Simulation summary

zinc-blende Si₀.₅Ge₀.₅ by SCAN => mean atomic volume 21.3 A^3/atom
PdNiGeSi, (010)-oriented slab, about 12 Å thick (on the ordered crystal's own axes) by PBEsol => density of electronic states g(E) within roughly 0.2 eV on either side of the Fermi level 0.535 states/eV per atom
ordered NiGe₀.₅Si₀.₅ (100) surface (Pmn2₁, No. 31), 6.8 Å film by PBE => work function 4.61 eV
Cs₂SnI₆ (Fm3̄m, No. 225) by PBE0@PBE => computed band-gap energy 1.70 eV
ordered Sn₀.₅Ge₀.₅O₂ (P2₁/c, No. 14) by RPBE (remark: doubtful: it includes the strain energy of another functional's geometry) => formation energy per atom -1.15 eV per atom
HfNbW₂C₃ (R3m, No. 160), molybdenum dopant on a niobium site (Mo_Nb), 1 in 4 by optB88-vdW (remark: doubtful: it includes the strain energy of another functional's geometry) => substitution energy E_sub 0.65 eV
ordered Ta₀.₅Nb₀.₅WSe₄ (Pmm2, No. 25) by r²SCAN+D3(BJ) => mean atomic volume 21.3 A^3/atom
Sb₂AsS₂ (110) surface (C2/m, No. 12), 14.7 Å film by PBEsol => mean nearest-neighbour (NN) spacing 2.492 Å, film thickness measured between the outermost atomic centers 14.59 Å, smallest interatomic separation 2.412 Å
C40 NbSi2 (P6222), (0001) surface, 10.9 Å film by LDA (remark: doubtful: it includes the strain energy of another functional's geometry) => surface formation energy 2.63 J/m²
PbRuO₄ (100) surface (P4̄2₁m, No. 113), 4.7 Å film by LDA (remark: doubtful: it includes the strain energy of another functional's geometry) => surface formation energy 0.75 J/m²
Cd3ZnTe4 (P-43m) by HSE06@PBE => computed band-gap energy 1.37 eV
ordered KAgSi₀.₅Ge₀.₅O₃ (C2, No. 5), mercury dopant on a silver site (Hg_Ag) (site 2 of 2), 1 in 6 by PBE (remark: doubtful: it includes the strain energy of another functional's geometry) => substitution energy E_sub 0.95 eV
RhPtO₄ (Cmmm, No. 65) by SevenNet-0 (machine-learned potential) => formation energy per atom -0.62 eV per atom
ordered In₀.₅Ga₀.₅As₀.₅P₀.₅ (Pmn2₁, No. 31) by PET-MAD-S 1.6 (machine-learned potential) => mean atomic volume 24.2 A^3/atom
BaSrTiO₄ (100) surface (I4mm, No. 107), 9.8 Å film by r²SCAN => ionisation energy 3.89 eV
Cu2Sb (P4/nmm) by PBE => formation energy per atom 0.02 eV per atom [experiment: formation enthalpy -12 kJ/mol (thermochemical compilation)]
PbFCl-type ZrOS, neutral missing oxygen atom (v_O), 24-atom cell, from the pure elements by PBEsol (remark: doubtful: it includes the strain energy of another functional's geometry) => defect formation energy 4.78 eV
Sb₆Se₂Te₇ (C2/m, No. 12), free-standing 2D crystal, 2 layers by rev-vdW-DF2 => ionisation energy 5.06 eV
TiSnSSe3, Cl substituting for S in a sheet, 1 in 6 by PBE => computed occupied-unoccupied gap 0.000 eV
Ni₄AuCuSn₂ (R3̄m, No. 166) by r²SCAN => density of electronic states g(E) within roughly 0.4 eV on either side of the Fermi level 0.516 states/eV per atom
B2 CoAl (110) surface (Pm3̄m, No. 221), 10.1 Å film by PBE => density of electronic states g(E) within roughly 0.2 eV on either side of the Fermi level 0.602 states/eV per atom
ZrN (P63/mmc), (10-10) surface, 11.0 Å film by WC => density of electronic states g(E) within roughly 0.2 eV on either side of the Fermi level 0.373 states/eV per atom
InGaAlAs₃ (P1, No. 1), neutral aluminum on the gallium site (Al_Ga) (site 2 of 2), 24-atom cell, from the pure elements by PBE => defect formation energy -0.29 eV
Sn₂Re₂AsS₇ (Cm, No. 8), far pair by rev-vdW-DF2 => density of electronic states g(E) within roughly 0.4 eV on either side of the Fermi level 0.292 states/eV per atom
NaLiGa8 (C2/m), neutral Ga vacancy (site 4 of 4), 30-atom cell, from the pure elements by MACE-MPA-0 (machine-learned potential) => defect formation energy 0.41 eV
CoNiAl₂ (110) surface (P4/mmm, No. 123), 8.2 Å film by PBE => work function 4.80 eV
4H-ZnS, aluminum dopant on a zinc site (Al_Zn) (site 2 of 2), under +0.5% of biaxial strain in the (0001) plane, 6.25% Al by LDA => unit-cell parameter a 3.766 Å, length of lattice vector c 12.18 Å, mean dopant-site bond length (CN = 4) 2.282 Å, volumetric strain based on volume per atom 0.124 %
γ-TiCu (P4/nmm), (001) surface, 5.8 Å film by rev-vdW-DF2 (remark: doubtful: it includes the strain energy of another functional's geometry) => surface formation energy 2.95 J/m²
matlockite (PbFCl) (P4/nmm, No. 129) by HSE06 => computed band-gap energy 4.53 eV [experiment: band gap 5.2 eV (single crystal, reflection spectroscopy)]
Ga₂Al₄P₂SbAs₃ (P1, No. 1) by r²SCAN => directionally averaged hole effective mass (harmonic mean) 0.253 m0, excess enthalpy over a mechanical mixture of Cm GaAl₂PAs₂ and Cm GaAl₂PSb₂ 8.827 meV/atom
ordered In₀.₅Ga₀.₅Te (P2/m, No. 10) by PBEsol => density of electronic states g(E) within roughly 0.4 eV on either side of the Fermi level 0.442 states/eV per atom
Hf₃NbN₄ (Pm3̄m, No. 221), zirconium dopant on a hafnium site (Zr_Hf), 1 in 12 by PBE => density of electronic states g(E) within roughly 0.4 eV on either side of the Fermi level 0.390 states/eV per atom